According to MACE-MPA-0 (machine-learned potential), WSiC2 (space group Pmn2_1, #31) has a shear modulus (Hill average) of 89.37 GPa, a Young's modulus (Hill average) of 230.4 GPa, a Poisson's ratio (Hill average) of 0.289, a longitudinal speed of sound in a polycrystal of 5.946 km/s, a transverse speed of sound in a polycrystal of 3.238 km/s and an elastic Debye temperature of 476.5 K.
At the r²SCAN level, K2NaLiZn2S4 (space group C222) shows a formation energy of -1.2 eV per atom.
At the HSE06 level, K2HgGeSe4 (space group I-42m) shows a lattice constant a of 8.122 Å, a lattice constant c of 6.930 Å, a density of 4.848 g/cm³ and a mean distance to the nearest neighbour of 2.673 Å.
At the PBEsol+DMFT level, NbTaK2O6 (space group R3, #146) shows a theoretical band gap of 5.1 eV. Experimentally, KTa0.5Nb0.5O3 (alloy) has a band gap of 3.6 eV.
According to PBEsol, PdPtHf4 (space group P4/mmm, #123) (+2.4% uniaxial strain along [001], other dimensions held) has a density of states within about 0.2 eV of the Fermi level of 0.577 states/eV per atom and a uniaxial stress, positive in tension of 4.082 GPa.
According to TM, VCu2AuSe4 (space group P-42m, #111) has a volume of 22 Å³ per atom.
According to PBEsol, AlRbAsH (space group P3m1, #156) has a volume of 23 Å³ per atom.
At the HSE06+D3(BJ) level, iron monosulfide (FeS) (space group P4/nmm, #129) (-2% uniaxial strain along [100]) shows a lowest optical phonon at the zone centre (negative if imaginary) of 268.1 cm⁻¹.
According to MACE-MPA-0 (machine-learned potential), Ta3Ir2NiZnAl2 (space group Amm2) has a lowest optical phonon at the zone centre (negative if imaginary) of 68.19 cm⁻¹.
According to AM05, Ir2HfAl (space group Fm-3m, #225) has a density of states within about 0.2 eV of the Fermi level of 0.889 states/eV per atom and a mean Fermi velocity of 3.096 10⁵ m/s.
At the LDA level, NbPd2Al (space group P4/mmm) (at 2 GPa) shows a theoretical band gap of 0.0 eV.
According to r2SCAN+D4, CdMg3B8 (space group P6/mmm, #191) (remark: doubtful: it includes the strain energy of another functional's geometry) has an energy of mixing from MgB2 and CdB2 in the P6/mmm structure of 12.53 meV/atom.
At the SevenNet-l3i5 (machine-learned potential) level, Ta3HfCN3 (space group Amm2, #38) shows a shear modulus (Hill average) of 96.07 GPa, a Young's modulus (Hill average) of 261.6 GPa, a Poisson's ratio (Hill average) of 0.361, a longitudinal speed of sound in a polycrystal of 5.556 km/s, a transverse speed of sound in a polycrystal of 2.587 km/s and an elastic Debye temperature of 387.5 K.
At the MACE-MPA-0+D3(BJ) (machine-learned potential) level, iron dioxide (FeO2) (space group P4_2nm, #102) (+1.6% uniaxial strain along [100]) shows a volume of 10 Å³ per atom. Experiment gives unstrained FeO2 (P1) a volume of 14.21 Å³/atom (diffraction).
At the SCAN level, Al7Pt (space group P-1, #2) shows a density of states within about 0.2 eV of the Fermi level of 0.317 states/eV per atom.
According to PET-OMAD-S (machine-learned potential), AlPtCa (space group P-62m, #189) has a volume of 19 Å³ per atom. When AlPtCa (Pnma) is measured, the volume is 19.82 Å³/atom (293 K, diffraction).